{"compound": "Ba₂FeNbO₆", "space_group": "Fm-3m", "system": "V_{Nb}× center, 40 atoms/cell", "method": "DFT (LDA)", "remark": "not the ground state; doubtful: the moment doesn't fit the electron count, so bands are partly filled on this k-mesh", "total spin moment m_s of the cell [Bohr magnetons]": 14.29, "maximum atom-resolved spin moment [Bohr magnetons]": 3.128}
{"compound": "Au2GaTe3", "space_group": "Cc", "system": "(010) surface, 6.6 Å film", "method": "DFT-PBEsol", "vacuum work function [eV]": 5.13}
{"compound": "Au6GeBi2", "space_group": "P-3m1", "system": "(0001) surface, 11.6 Å film", "method": "HSE03", "remark": "doubtful: it includes the strain energy of another functional's geometry", "specific surface energy [J/m^2]": 0.58}
{"compound": "ScAgGa", "space_group": "P-62m", "method": "DFT-PBEsol", "volume per atom [Å³ per atom]": 17.8}
{"compound": "NaHgPO4", "space_group": "Cmcm", "system": "As substituting for O (site 2 of 2), 1 in 16", "method": "r2SCANh", "theoretical maximum bandgap in the neighbourhood of the Fermi energy [eV]": 1.956, "theoretical energy gap between occupied and unoccupied states [eV]": 1.956, "total spin moment m_s of the cell [Bohr magnetons]": 1, "maximum atom-resolved spin moment [Bohr magnetons]": 0.405}
{"compound": "MgHgZnS3", "space_group": "Imm2", "system": "(100) surface, 7.9 Å film", "method": "mTASK", "ionisation energy [eV]": 5.94}
{"compound": "CaVGe₃(11-20) slab", "space_group": "P6₃/mmc", "system": "12.3 Å thick film", "method": "DFT-r2SCAN", "remark": "doubtful: the cells may be in different spin or electronic states, so their differences needn't come from the stated change", "vacuum work function [eV]": 4.50}
{"compound": "MgO₂", "space_group": "Pa-3", "system": "Se_{O} center, 1/32 substitution", "method": "DSH", "theoretical maximum bandgap in the neighbourhood of the Fermi energy [eV]": 6.840, "theoretical energy gap between occupied and unoccupied states [eV]": 6.840, "measured": "MgO2 (Pa-3): optical gap 4.41 eV (nanostructure, UV-Vis absorption)"}
{"compound": "CoNi", "space_group": "P-6m2", "method": "DFT-PBEsol", "electronic density of states near the Fermi level (within about 0.2 eV) [states/eV per atom]": 0.998, "average v_F [10⁵ m/s]": 3.283, "DOS spin polarization near E_F [%]": -69.65, "maximum atom-resolved spin moment [Bohr magnetons]": 1.742, "measured": "CoNi (alloy, Fm-3m): ordered moment 1.8 μB (for Co, neutron diffuse scattering)"}
{"compound": "LaInOSe₂", "space_group": "Aem2", "method": "DFT-HSE06", "theoretical minimum direct band gap [eV]": 1.977}
{"compound": "Ir₄CuAl₅(110) slab", "space_group": "P4/mmm", "system": "8.4 Å thick film", "method": "DFT-HSE06", "theoretical band gap [eV]": 0.00}
{"compound": "K₃H₂F(100) slab", "space_group": "Immm", "system": "9.7 Å thick film", "method": "DFT-PBEsol", "specific surface energy [J/m^2]": 0.35}